First-principles data

Task: estimate the DFT (PBE) result for Zr4CoNi3Si4 (space group Pm) (on the lattice of Ti4CoNi3Si4).
Answer: N(E) within ~0.4 eV of E_F 0.514 states/eV per atom

Q: What does DFT (PBEsol) give for Ni4Bi3Sb (space group P-6m2)?
A: The N(E) within ~0.2 eV of E_F is 0.626 states/eV per atom.

Task: estimate the DFT-LDA result for ordered In0.5Al0.5Sb (space group R3m).
Answer: V/N 31.1 A^3/atom

Q: What does r2SCAN meta-GGA give for TiWO5 (space group Amm2) (biaxially strained by +2.4% in the (001) plane)?
A: The maximum first-shell O–neighbour separation r_max is 2.023 angstrom and the strain perpendicular to the (001) plane is -1.423 %.

Q: What does SCAN give for FeSi-type RuGe (remark: doubtful: it includes the strain energy of another functional's geometry)?
A: The heat of formation is -0.37 eV atom⁻¹.

Q: What does PBE+D3(BJ) give for GaAl2N3 (space group P3m1) (biaxially strained by +1.5% in the (10-10) plane) (remark: doubtful)?
A: The hole effective mass m_h* harmonically averaged over directions is 0.559 mₑ.

Task: estimate the HSE06 hybrid DFT result for Cu4CdZnSn2S8 (space group P-42m) (biaxially strained by -1% in the (001) plane).
Answer: theoretical VBM–CBM gap 1.16 eV

Task: estimate the DFT (PBE) result for ordered PbS0.5Se0.5 (space group P4/mmm) (at 1 gigapascals).
Answer: V/N 28.1 A^3/atom

Task: estimate the LDA+SOC result for ZrReS4 (space group P-6m2) (biaxially strained by +0.5% in the (0001) plane).
Answer: N(E) within ~0.2 eV of E_F 0.592 states/eV per atom

Q: What does EAM (force field) give for W6Mo (space group Fmmm) (remark: without LO-TO splitting)?
A: The highest-frequency Γ mode without LO–TO splitting is 254 cm^-1.

Q: What does DFT-LDA give for Ni3GeSi2 (space group Pm)?
A: The theoretical VBM–CBM gap is 0.00 eV.

Q: What does PBE+D4 give for AlB3N4 (space group Imm2) (at 6 gigapascals) (remark: doubtful)?
A: The electron effective mass m* is 0.74 mₑ.

Task: estimate the DFT (PBE) result for MnP-type tungsten phosphide (at 3 gigapascals).
Answer: lattice constant a 5.724 angstrom, lattice parameter b 3.248 angstrom, c-axis length 6.239 angstrom, density 12.30 g/cc, average distance from each atom to its closest neighbor 2.467 angstrom and minimum distance from W to its nearest neighbors 2.467 angstrom
Measurements on WP (MnP type, Pnma) at ambient pressure find a density of 12.06 g/cm³ (direct density measurement). Measurements on WP (Pnma) find a = 5.732, b = 3.249, c = 6.225 Å (single crystal, 120 K, single-crystal XRD, on the paper's own axes).

Q: What does PBEsol+D3 give for Cd2SeTe (space group Pmn21)?
A: The hole effective mass m_h* harmonically averaged over directions is 0.168 mₑ.

Q: What does r2SCAN meta-GGA give for BaAl2HfO6 (space group P4/mmm)?
A: The hole effective mass m_h* harmonically averaged over directions is 2.012 mₑ.

Q: What does r2SCAN meta-GGA give for ordered Sn0.25Si0.75O2 (space group C2/m)?
A: The density is 5.227 g/cc, the average distance from each atom to its closest neighbor is 1.801 angstrom, the lattice constant a is 8.560 angstrom, the lattice parameter b is 5.655 angstrom, the c-axis length is 4.346 angstrom and the conventional unit cell angle β is 91.70 degrees.

Task: estimate the DFT (PBE) result for LaNdH6 (space group R-3m) (uniaxial [11-20] strain of -3%).
Answer: c-axis length 18.98 angstrom, density 5.956 g/cc, average distance from each atom to its closest neighbor 2.328 angstrom, minimum distance from H to its nearest neighbors 2.314 angstrom, maximum first-shell H–neighbour separation r_max 2.796 angstrom and strain averaged over the two transverse directions 0.880 %

Task: estimate the r2SCAN meta-GGA result for an atomically thin sheet of cadmium(II) iodide.
Answer: electron affinity χ 3.77 eV

Task: estimate the DFT (PBE) result for Cs2Fe3ZrF12 (space group R-3m) (remark: doubtful: the gap is so narrow that the bands may be inverted).
Answer: electron effective mass m* 3.55 mₑ

Q: What does DFT (PBE) give for an atomically thin sheet of TiSn2S3Se3 (remark: doubtful)?
A: The IP is 6.08 eV.

Q: What does DFT (PBEsol) give for ordered Sn0.5Si0.5O2 (space group Imm2)?
A: The heat of formation is -2.07 eV atom⁻¹.

Q: What does r2SCAN meta-GGA give for Al8P3As5 (space group P2) (on the lattice of Ga8P3As5)?
A: The electron effective mass m* is 0.31 mₑ.

Task: estimate the DFT (PBEsol) result for Zn2Al2O5 (space group P63/mmc).
Answer: lattice constant a 3.087 angstrom, c-axis length 22.31 angstrom, density 4.776 g/cc, average distance from each atom to its closest neighbor 1.915 angstrom, minimum distance from O to its nearest neighbors 1.782 angstrom and maximum first-shell O–neighbour separation r_max 2.004 angstrom

Task: estimate the SevenNet-l3i5 (machine-learned potential) result for Al4P3N (space group P-43m).
Answer: V/N 17.7 A^3/atom